crystal & space group & system & expt. & method & remark & result \\
\hline
SbO$_{5}$As & #15 & - & - & r2SCAN+rVV10 & - & theoretical density 4.97 g/cc; energy above the lowest-energy combination of other phases -51 meV atom⁻¹; cohesion energy 4.30 eV/atom \\
VTiC$_{2}$ & #141 & - & - & r2SCAN & - & calculated electronic band gap 0.00 eV \\
SnAlInZnN$_{4}$ & #7 & vacancy on the N sublattice & - & a hydrogen-like model (on r2SCAN+rVV10's band mass) & a hydrogen-like estimate & DD-RSH-CAM donor transition level below the conduction band minimum 0.02 eV \\
Mo$_{24}$Si$_{47}$ & #5 & no spin & - & r2SCAN & - & enthalpy of formation -0.43 eV/atom \\
Rb$_{3}$BAs$_{2}$ & #71 & - & - & r2SCAN+rVV10 & - & incompressibility 18 GPa \\
Ba$_{3}$SiTe$_{5}$ & #130 & - & - & HSE06 & - & calculated electronic band gap 1.41 eV \\
manganese silicide (MnSi) & #221 & no spin & MnSi (P213): volume = 11.82 Å³/atom (diffraction) & r2SCAN & - & atomic volume 10.6 Å^3/atom \\
Be$_{3}$ZnO$_{4}$ & #121 & (110) surface plane & - & r2SCAN & - & surface energy per unit area 1.33 J m-2 \\
NbFeRuAl & F-43m & - & - & r2SCAN & - & theoretical density 8.38 g/cc; energy above the lowest-energy combination of other phases 36 meV atom⁻¹; cohesion energy 5.70 eV/atom \\
TmV$_{31}$C$_{31}$H & #8 & - & - & r2SCAN & - & enthalpy of formation -0.52 eV/atom \\
VS2 & I-4m2 & (110) surface & - & r2SCAN & - & surface energy per unit area 0.22 J m-2 \\
Hf7Pd35Te12 & I4/mmm & - & - & r2SCAN & - & theoretical density 10.19 g/cc; energy above the lowest-energy combination of other phases 15 meV atom⁻¹; cohesion energy 4.63 eV/atom; density of states at the Fermi level 0.34 per eV per atom \\